First-principles data

PBE predicts that CsRbPb2Cl6 in P4/mmm has a volume of 37.9 Å³ per atom.
MACE-MPA-0 (machine-learned potential) predicts that BaMnSb2 in I4/mmm has a volume of 30.8 Å³ per atom. Measurements on it find a volume of 31.22 Å³/atom (diffraction).
PBE predicts that ordered Si0.5Ge0.5 in Ama2 (under uniaxial strain of -2% in the [010] direction) has a volume of 22.3 Å³ per atom.
PBE+D3(BJ) predicts that WMoSe6 in Pmma has a volume of 32.1 Å³ per atom.
PET-OMat-S (machine-learned potential) gives delta-ferrous selenide ((0001) plane strained biaxially by +1.5%) a volume of 17.0 Å³ per atom. In the lab, unstrained FeSe (P63/mmc) shows a volume of 17.06 Å³/atom (diffraction).
PBE gives TaNbN2 in C2/m (-2.4% uniaxial strain along [100]) a volume of 10.8 Å³ per atom.
PET-OMat-S (machine-learned potential) gives Tl5Te3 in I4/mcm ((100) plane strained biaxially by +2%) a volume of 34.4 Å³ per atom. Experiment gives unstrained Tl5Te3 (I4/mcm) a volume of 31.37 Å³/atom (diffraction).
CHGNet 0.3.0 (machine-learned potential) predicts that AuSbSSe in Amm2 (at 1 GPa) has a volume of 22.1 Å³ per atom.